Au2CuSn3 in C2/m by PET-MAD-S 1.6 (machine-learned potential) => modulus of rigidity (Hill average) 24.88 GPa, Hill-averaged Young's modulus 67.70 GPa, polycrystalline Poisson's ratio ν (Hill average) 0.361, polycrystalline longitudinal elastic wave velocity vl 3.302 km/s, polycrystalline transverse sound velocity 1.542 km/s, Debye temperature ΘD from the average sound velocity 185.8 K
Cs3TaO8 (cesium tantalum oxide) in I-42m, tetragonal, under biaxial strain of +1.5% in the (110) plane by r²SCAN => E_strain 0.660 meV/atom, mean in-plane normal stress in the tension-positive convention 0.560 GPa
Ba2SrHf3O9 (barium strontium hafnium oxide) in P-3m1, trigonal by PBEsol => enthalpy of formation -3.53 eV per atom
Pb3Sn2HgS6 (lead tin mercury sulfide) in P4mm, tetragonal, under 0.5 GPa pressure by LDA => D(E) averaged from about 0.4 eV below to about 0.4 eV above EF 0.198 states/eV per atom
PtSeTe in P-3m1, trigonal, P-3m1 configuration, 25% heteroatomic pairs by r2SCAN+rVV10 (remark: doubtful: it includes the strain energy of another functional's geometry) => enthalpy of formation -0.41 eV per atom
low cristobalite (SiO2) by PBE => theoretical lowest direct band-gap energy E_dir 5.504 eV; vs experiment: SiO2 (P42/mnm): optical gap 8.75 eV (single crystal, 290 K, optical absorption threshold)
K4HF3 in P4/mmm by PBE+D3 (remark: doubtful; without LO-TO splitting) => highest phonon wavenumber at q = 0 (without LO–TO splitting) 701 1/cm
WNbO4 (tungsten niobium oxide) in Pmmm, orthorhombic by CHGNet 0.3.0 (machine-learned potential) (remark: doubtful: it relaxed to a cell whose proportions differ from the given one's by over 8%) => atomic volume 12.5 A^3/atom